Benchmark for UPt2 (Cmcm)

Volume
- calculated, PBEsol: 18.6 Å³/atom
- calculated, SevenNet-0 (machine-learned potential): 19.38 Å³/atom
- calculated, PBE: 19.49 Å³/atom
- calculated, r²SCAN: 19.67 Å³/atom
- measured: 18.61 Å³/atom (diffraction)